| Formula | Symmetry | System | Functional | Result | measured |
|---|---|---|---|---|---|
| tetragonal BaCaRu₂O₆ | I4̄2m | - | MACE-MPA-0 (machine-learned potential) | volume per atom 12.7 Å^3/atom | - |
| Si3C2Ge | P3m1 | - | TPSS | D(E) averaged from about 0.4 eV below to about 0.4 eV above E_F 0.221 states/eV per atom | - |
| cubic CsKNiF₆ | F4̄3m | - | GW (G0W0 from PBEsol) | computed lowest direct band-gap energy E_dir 5.312 eV | - |
| CuAu-ordered GaAlAs₂ | - | ε_[001] = +2%, uniaxial | PET-OMat-S (machine-learned potential) | volume per atom 23.9 Å^3/atom | - |
| EuTiO3 | Pm-3m | at 12 GPa | PET-OMat-S (machine-learned potential) | volume per atom 11.5 Å^3/atom | EuTiO3 (Pm-3m) at ambient pressure: volume = 11.91 Å³/atom (diffraction) |
| monoclinic KSbS₂ | C2/c | +3.38% shear deformation between [001] and [010] | PBE | effective mass of electrons 0.49 m₀ | - |
| Mo₂SSe₃ | - | free-standing 2D crystal, +3.2% uniaxial strain along the shortest lattice vector | PBEsol | cell parameter a 3.339 Å; cell parameter along the b axis 5.558 Å; avg. NN distance r_NN 2.450 Å; vertical height h between the lowest and highest atoms 3.353 Å; minimum distance from Mo to its nearest neighbors 2.380 Å; distance from molybdenum to the furthest atom in its first coordination sphere 2.535 Å | - |
| PtS2 | - | sheet, on the lattice of PtSe2 | PBEsol | computed E_gap 1.39 eV | - |